| Crystal | Space group | Functional | Remark | Result | experiment |
|---|---|---|---|---|---|
| RbFeMo2O8 | P-3m1 | PBE+D3 | D3 may have made this false | lattice parameter along the a axis 5.746 Å; c-axis length 7.626 Å | a = 5.69, c = 7.48 Å |
| kagome Fe₃Sn₂ | - | PBE0 | - | lattice parameter along the a axis 5.388 Å; c-axis length 20.608 Å | a = 5.344, c = 19.845 Å (rhombohedral) |
| LiZnN | F-43m | rVV10 | - | lattice parameter along the a axis 4.949 Å | a = 4.877 Å (fluorite type) |
| monoclinic Ca₄GdO(BO₃)₃ | #8 | GGA-PBE | - | lattice parameter along the a axis 8.141 Å; unit cell dimension b 16.159 Å; c-axis length 3.580 Å; β angle 101.30 degrees | a = 8.105, b = 16.032, c = 3.56 Å (295 K, powder XRD, on the paper's own axes) |
| rhombohedral Cr₂(SO₄)₃ | #148 | AM05 | - | lattice parameter along the a axis 8.185 Å; c-axis length 22.079 Å | a = 8.132, c = 21.943 Å (hexagonal) |
| hexagonal Hf₅Sn₃ | #193 | AM05 | - | lattice parameter along the a axis 8.338 Å; c-axis length 5.648 Å | a = 8.36, c = 5.71 Å (D8_8) |
| rutile GeO2 | P42/mnm | HSE06+D3 | - | lattice parameter along the a axis 4.379 Å; c-axis length 2.854 Å | a = 4.39, c = 2.86 Å (rutile) |
| T′-Nd₂CuO₄ | - | r²SCANh | - | lattice parameter along the a axis 3.944 Å; c-axis length 12.234 Å | a = 3.9, c = 12.2 Å (T' (214-T'), approximate, rounded value) |
| vacancy-ordered double perovskite Cs₂TeI₆ | - | r²SCAN+D3 | - | lattice parameter along the a axis 11.749 Å | a = 11.589 Å (10 K, time-of-flight neutron powder diffraction) |
| NaCaB5O6(OH)6·5H2O | P-1 | B3LYP | - | lattice parameter along the a axis 6.736 Å; unit cell dimension b 8.903 Å; c-axis length 13.004 Å; angle between the b and c axes 105.08 degrees; β angle 90.28 degrees; γ 109.59 degrees | - |
| B2 NiAl | - | r²SCAN | - | lattice parameter along the a axis 2.860 Å | a = 2.887 Å (B2) |
| La5Ge3 | P63/mcm | r²SCAN0 | - | lattice parameter along the a axis 9.037 Å; c-axis length 6.960 Å | a = 8.941, c = 6.878 Å |
| Fe2MnSi | Fm-3m | GGA-PBEsol | - | lattice parameter along the a axis 5.523 Å | a = 5.669 Å (X-ray diffraction) |
| Cr3B4 | Immm | r²SCAN | - | lattice parameter along the a axis 2.914 Å; unit cell dimension b 3.069 Å; c-axis length 12.853 Å | a = 2.949, b = 2.992 Å (powder, X-ray diffraction, on the paper's own axes) |
| ferroelectric LiNbO3 | R3c | BEEF-vdW | - | lattice parameter along the a axis 5.188 Å; c-axis length 14.100 Å | a = 5.148, c = 13.863 Å (293 K, diffraction) |
| orthorhombic BiO(IO₃) | #29 | vdW-DF3-opt2 | - | lattice parameter along the a axis 5.636 Å; unit cell dimension b 11.042 Å; c-axis length 5.716 Å | a = 5.658, b = 11.039, c = 5.748 Å (296 K, diffraction, on the paper's own axes) |